Simulation summary

| Formula | Symmetry | System | Functional | Result | lab value |
|---|---|---|---|---|---|
| Be2SiC2 | P-4m2 | - | r2SCAN | calculated Eg^dir 1.27 eV | - |
| Tl2CuZnScSe4 | R3m | - | r2SCAN | ρ 6.67 g cm⁻³; decomposition energy ΔEd (compound minus competing phases) 34 meV atom⁻¹; cohesive energy of the solid 3.54 eV/atom | - |
| MgCdZn2As4 | P21 | (010) surface plane | r2SCAN | surface energy 0.6 J/m² | - |
| alpha-PbO2-type germanium dioxide | - | element: Ge | harmonic phonons in HSE06 (as a correction to r2SCAN's) | one-dimensional root-mean-square displacement of germanium at 0 K (HSE06) 0.0313 Å; one-dimensional root-mean-square displacement of germanium at 298 K (HSE06) 0.049 Å | - |
| monoclinic V6C5 | C2/m | - | r2SCAN | volume per atom 10 Å^3/atom | V6C5 (P3112): volume 9.79 Å³/atom (diffraction) |
| PdPtAl4 | P4/mmm | spin-orbit: if heavy | Ziman's formula (on r2SCAN's electron-phonon coupling, with PBEsol's spin-orbit correction) | d ln ρe-ph/dT at T = 300 K (r2SCAN, SOC-corrected where applicable) 0.377 % per K | - |
| Ga2SiO5 | P-1 | temperature: 300 | Boltzmann equation in r2SCAN | directionally averaged lattice thermal conductivity κL at 300 K from the r2SCAN phonon BTE 8.02 W/m-K; lowest directional κL at 300 K (r2SCAN) 6.90 W/m-K; ratio of largest to smallest principal lattice thermal conductivity at 300 K from the phonon Boltzmann equation at the r²SCAN level 1.36; r2SCAN BTE mode-averaged phonon linewidth normalized by frequency at 300 K 1.70 %; relative coherence contribution to the lattice thermal conductivity at 300 K (BTE, r2SCAN) 7.73 % | - |
| Mg2CdAs2 | P-3m1 | (0001) surface plane | r2SCAN+rVV10 | surface energy 0.6 J/m² | - |
| Sr2EuMgSi2O8 | P2/c | - | r2SCAN | bulk modulus B 111 GPa | - |
| HfZrCu | P4/nmm | - | r2SCAN | bulk modulus B 121 GPa | - |
| Ba2Cu2O5 | Pna21 | - | Boltzmann equation in r2SCAN+U | coherence fraction κC/κL at 300 K (r2SCAN+U, BTE) 12.72 %; lattice thermal conductivity anisotropy κ_max/κ_min at 300 K (r2SCAN+U, BTE) 1.23; minimum over directions of the lattice thermal conductivity κl at 300 K from Boltzmann transport using r2SCAN with a Hubbard U correction 2.10 W/m-K; r2SCAN+U BTE mode-averaged phonon linewidth normalized by frequency at 300 K 2.20 %; r2SCAN+U BTE lattice thermal conductivity κ_lat at 300 K, averaged over x, y and z 2.32 W/m-K | - |
| NiAlSi | Cmce | - | r2SCAN | volume per atom 14 Å^3/atom | - |
| Na2Si2O5 | P21/c | - | r2SCAN | electronic part of the relative permittivity (εel) 2.26; min. optical phonon freq. 44 cm-1; highest zone-centre vibrational frequency including the LO shift 1173 cm-1; inverse effective dielectric constant (1/ε∞ − 1/ε_0) 0.242 | - |
| inverse trirutile V2WO6 | - | - | r2SCAN+U+rVV10 | E_f -2.4 eV/atom | - |
| Li2Cu3Al | P63/mmc | - | r2SCAN | bulk modulus B 77 GPa | - |
| LiBe3NOF8 | R3 | - | r2SCAN+D3 | volume per atom 15 Å^3/atom | - |